First-principles data

BiUSe (P4/nmm, #129)
functional: r2SCAN
remark: the magnetic order is undecided
largest atom-resolved magnetic moment: 2.69 Bohr magnetons
magnetization: 0.41 T
abs(P(EF)): 78 %
FM stabilisation energy against the most favourable competing order: 1 meV per magnetic atom

LaMnO₃ (lanthanum manganite) (Imma, #74)
functional: r²SCAN+U
largest atom-resolved magnetic moment: 3.73 Bohr magnetons
magnetization: 0.77 T
abs(P(EF)): 100 %
FM stabilisation energy against the most favourable competing order: 94 meV per magnetic atom
experimental value: LaMnO3 (orthorhombic, Pnma): ordered moment = 3.7 μB (for Mn, 4.2 K)

ScCoBe (Cmcm)
functional: r2SCAN
largest atom-resolved magnetic moment: 1.37 Bohr magnetons
magnetization: 0.30 T
abs(P(EF)): 2 %
FM stabilisation energy against the most favourable competing order: 20 meV per magnetic atom

NaLaFe₄P₄ (P4/mmm, #123)
functional: r²SCAN+rVV10
largest atom-resolved magnetic moment: 2.21 Bohr magnetons
magnetization: 0.00 T
abs(P(EF)): 0.0 %
FM stabilisation energy against the most favourable competing order: -82 meV per magnetic atom

CsNiO₂ (I4̄2d, #122)
functional: r²SCAN+U
largest atom-resolved magnetic moment: 1.79 Bohr magnetons
magnetization: 0.00 T
FM stabilisation energy against the most favourable competing order: -278.9 meV per magnetic atom

CoI2 (I-43m)
functional: r²SCAN+U
largest atom-resolved magnetic moment: 2.58 Bohr magnetons
magnetization: 0.00 T
FM stabilisation energy against the most favourable competing order: -30 meV per magnetic atom

Ba₂CoO₃I (P4/nmm, #129)
functional: r²SCAN+U+rVV10
largest atom-resolved magnetic moment: 2.74 Bohr magnetons
magnetization: 0.00 T
FM stabilisation energy against the most favourable competing order: -154.2 meV per magnetic atom

NiCo₂O₂(BO₃) (P2/m, #10)
functional: r2SCAN
largest atom-resolved magnetic moment: 2.51 Bohr magnetons
magnetization: 0.14 T
FM stabilisation energy against the most favourable competing order: -20 meV per magnetic atom

Y₂Mn₃S₆ (C2/m, #12)
functional: r2SCAN
largest atom-resolved magnetic moment: 4.36 Bohr magnetons
magnetization: 0.00 T
FM stabilisation energy against the most favourable competing order: -18.2 meV per magnetic atom

TiFe₄Co₅ (P4/m, #83)
functional: r2SCAN
largest atom-resolved magnetic moment: 3.12 Bohr magnetons
magnetization: 1.99 T
abs(P(EF)): 13 %
FM stabilisation energy against the most favourable competing order: 215 meV per magnetic atom

Y₁₂Ni₅Si₂ (Imm2, #44)
functional: r2SCAN
largest atom-resolved magnetic moment: 0.12 Bohr magnetons
magnetization: 0.02 T
abs(P(EF)): 0.0 %
FM stabilisation energy against the most favourable competing order: 4 meV per magnetic atom

Tl2CuMoF6 (Fm-3m)
functional: r²SCAN+U
remark: the magnetic order is undecided
largest atom-resolved magnetic moment: 1.76 Bohr magnetons
magnetization: 0.00 T
FM stabilisation energy against the most favourable competing order: -1 meV per magnetic atom

hollandite-type manganese dioxide
functional: r²SCAN+rVV10
largest atom-resolved magnetic moment: 2.45 Bohr magnetons
magnetization: 0.00 T
FM stabilisation energy against the most favourable competing order: -45 meV per magnetic atom
experimental value: MnO2 (rutile, P42/mnm): ordered moment = 2.34 μB (for Mn, neutron scattering)

Co2MnO4 (Imma)
functional: r2SCAN
remark: the magnetic order is undecided
largest atom-resolved magnetic moment: 2.69 Bohr magnetons
magnetization: 0.49 T
abs(P(EF)): 91 %
FM stabilisation energy against the most favourable competing order: -83 meV per magnetic atom
experimental value: Co2MnO4 (spinel, Fd-3m): saturation moment per atom = 0.014 μB

CoRhF₆ (R3̄, #148)
functional: r2SCAN
largest atom-resolved magnetic moment: 2.98 Bohr magnetons
magnetization: 0.49 T
FM stabilisation energy against the most favourable competing order: 4 meV per magnetic atom

VSe₂ (vanadium diselenide) (P3̄m1, #164)
functional: PBE
largest atom-resolved magnetic moment: 0.61 Bohr magnetons
magnetization: 0.00 T
abs(P(EF)): 0.0 %
FM stabilisation energy against the most favourable competing order: -0.4 meV per magnetic atom

CsTlSn (P-43m)
functional: r2SCAN
remark: the magnetic order is undecided
largest atom-resolved magnetic moment: 0.16 Bohr magnetons
magnetization: 0.04 T
abs(P(EF)): 100 %
FM stabilisation energy against the most favourable competing order: 3.9 meV per magnetic atom

KMnCrF6 (F-43m)
functional: PBE
largest atom-resolved magnetic moment: 4.11 Bohr magnetons
magnetization: 0.70 T
FM stabilisation energy against the most favourable competing order: 13 meV per magnetic atom

Li3V2Si2O10 (Cm)
functional: r²SCAN+U
remark: the magnetic order is undecided
largest atom-resolved magnetic moment: 0.71 Bohr magnetons
magnetization: 0.00 T
FM stabilisation energy against the most favourable competing order: -1 meV per magnetic atom

Cu2Mn3O8 (C2/m)
functional: r2SCAN
largest atom-resolved magnetic moment: 2.50 Bohr magnetons
magnetization: 0.00 T
FM stabilisation energy against the most favourable competing order: -2 meV per magnetic atom

elpasolite-type K₂LiFeF₆ (Fm3̄m, #225)
functional: r²SCAN+U
largest atom-resolved magnetic moment: 4.08 Bohr magnetons
magnetization: 0.00 T
FM stabilisation energy against the most favourable competing order: -1 meV per magnetic atom

Li₇Mn₅As₆ (C222, #21)
functional: r2SCAN
largest atom-resolved magnetic moment: 4.15 Bohr magnetons
magnetization: 0.50 T
abs(P(EF)): 100 %
FM stabilisation energy against the most favourable competing order: -206.5 meV per magnetic atom

KRuF₆ (potassium hexafluororuthenate(V)) (R3̄m, #166)
functional: r2SCAN
remark: the magnetic order is undecided
largest atom-resolved magnetic moment: 1.61 Bohr magnetons

EuMo₂Si₂B₄ (Immm, #71)
functional: PBE
largest atom-resolved magnetic moment: 6.59 Bohr magnetons
magnetization: 0.66 T
abs(P(EF)): 11 %
FM stabilisation energy against the most favourable competing order: 3 meV per magnetic atom